* aluminium sulphide (Al2S3) [R-3]: HSE03 calculated direct band gap 3.153 eV; vs experiment: Al2S3 (P61): band gap 4.1 eV
* TaNbO4 [Cmmm]: CHGNet 0.3.0 (machine-learned potential) (remark: without LO-TO splitting) maximum zone-center phonon frequency (no LO-TO splitting) 473 cm^-1
* TaWN2 [Imm2], shear strain of +2.25% between the [100] and [001] directions: GGA-PBEsol D(E) averaged from about 0.2 eV below to about 0.2 eV above E_F 0.352 states/eV per atom, avg. Fermi velocity v_F 5.412 10⁵ m/s
* Ti2CdN2 [P4mm], at 10 gigapascals: PET-MAD-S 1.6 (machine-learned potential) volume per atom 14.8 Å³ per atom
* TiTaC2 [P2/m]: DFT-LDA volume per atom 10.3 Å³ per atom
* ordered W0.8Mo0.2 [Fmmm], biaxially strained by -1% in the (100) plane: GGA-PBE D(E) averaged from about 0.2 eV below to about 0.2 eV above E_F 0.498 states/eV per atom, ΔE vs. the undeformed cell 5.369 meV per atom, average in-plane stress (tensile positive) -5.226 GPa
* YAlGa2N4 [I-4]: PBE0@PBE calculated direct band gap 4.368 eV
* GeSi2O6 [C222], +3% axial strain along [001] at fixed cross-section: vdW-DF-cx calculated E_gap 4.46 eV
* GeSi2N4 [Pm], +1.6% uniaxial strain along [001]: GGA-PBEsol maximum first-shell Ge–neighbour separation r_max 1.845 angstrom, average Poisson strain -0.472 %
* ordered Hf0.6Zr0.4N [R-3m], biaxially strained by -0.75% in the (0001) plane: MACE-MPA-0 (machine-learned potential) ΔE vs. the undeformed cell 1.771 meV per atom, average in-plane stress (tensile positive) -3.201 GPa
* CdIn4As4S [R3m], +1.5% biaxial strain in the (10-10) plane: GGA-PBEsol ΔE vs. the undeformed cell 3.489 meV per atom, average in-plane stress (tensile positive) 1.407 GPa
* Ga2PSb [P-4m2], +2.4% biaxial strain in the (001) plane, other dimensions held: GGA-PBE ΔE vs. the undeformed cell 10.48 meV per atom, average in-plane stress (tensile positive) 2.789 GPa
* V3NO7 [R3m]: r²SCAN highest spin moment of any atom 1.880 μ_B
* Sc3Ga2AlN6 [Cm], +1.6% biaxial strain parallel to (100), zero out-of-plane strain: PBEsol0 calculated direct band gap 3.986 eV
* ordered CuIn0.5Ga0.5Se2 [I-4]: GGA-PBE lattice constant a 5.775 angstrom, c-axis length 11.56 angstrom, volumetric mass density 5.403 g/cm3, average nearest-neighbour interatomic distance 2.471 angstrom, shortest In–neighbor distance in the first coordination shell 2.641 angstrom, maximum first-shell In–neighbour separation r_max 2.641 angstrom
* willemite-II silicon nitride: PET-MAD-S 1.6 (machine-learned potential) volume per atom 9.6 Å³ per atom; vs experiment: Si3N4 (P63/m): volume 10.40 Å³/atom (295 K, diffraction)
* ordered Hf0.75Ti0.25Te2 [P2/m]: PBE+D3(BJ) formation energy from the elements -0.79 eV per atom
* InCuH2O2 [P-4m2]: GGA-PBE volumetric mass density 5.193 g/cm3, average nearest-neighbour interatomic distance 1.467 angstrom, lattice constant a 4.848 angstrom, c-axis length 2.889 angstrom, In-site bond length averaged over the 4 nearest neighbours 2.430 angstrom
* ordered Zr0.2Ti0.8N [R-3m]: PET-OMat-S (machine-learned potential) volume per atom 10.1 Å³ per atom
* Cs3GaO3 [C2/m]: GGA-PBEsol formation energy from the elements -1.62 eV per atom
* Fe2P-type CoNiP: GGA-PBE (remark: doubtful) D(E) averaged from about 0.2 eV below to about 0.2 eV above E_F 0.578 states/eV per atom
* Ga2B2N3As [P-6m2]: rev-vdW-DF2 volume per atom 14.1 Å³ per atom
* ReRu9 [P-6m2]: DFT-LDA lattice constant a 2.679 angstrom, c-axis length 21.12 angstrom, volumetric mass density 13.86 g/cm3, average nearest-neighbour interatomic distance 2.614 angstrom, shortest Re–neighbor distance in the first coordination shell 2.639 angstrom, maximum first-shell Re–neighbour separation r_max 2.679 angstrom
* ScBiO2S [I4mm]: GGA-PBEsol (remark: without LO-TO splitting) maximum zone-center phonon frequency (no LO-TO splitting) 531 cm^-1